First-principles data

With PBEsol, we obtain for Zr2VN3 [I4/mmm, no. 139] (remark: not the ground state) a net moment of 0.19 μB per atom.
Calculations on O3-ScNaO2 with SCAN yield a computed smallest direct gap of 5.276 eV.
Calculations on ordered In0.5Ga0.5N [R3m, no. 160] (uniaxially strained by +0.5% along [0001]) with PET-OMAD-S (machine-learned potential) yield an energy relative to the unstrained cell of 0.283 meV/atom and a uniaxial stress, positive in tension of 1.330 GPa.
With r2SCAN, we obtain for LiNCO [R3m, no. 160] a mean electron mass of 0.69 electron masses.
Calculations on sulvanite NbCu3Se4 with WC yield a hole mass (harmonic mean over directions) of 0.579 m_e.
Calculations on CaBr2 [Pnnm] (on the lattice of CaCl2) with PBE yield a computed smallest direct gap of 4.372 eV.
As measured, unstrained ZrB2 (P6/mmm) has a volume of 10.18 Å³/atom (diffraction). With r2SCAN, we obtain for AlB2-type ZrB2 [P6/mmm, no. 191] (biaxially strained by -2.4% in the (11-20) plane) a volume of 9.9 Å³ per atom.
Experimentally, KBr (Fm-3m) has a volume of 35.94 Å³/atom (diffraction). Calculations on rock-salt KBr [Fm-3m] with PBE+D4 yield a volume of 36.1 Å³ per atom.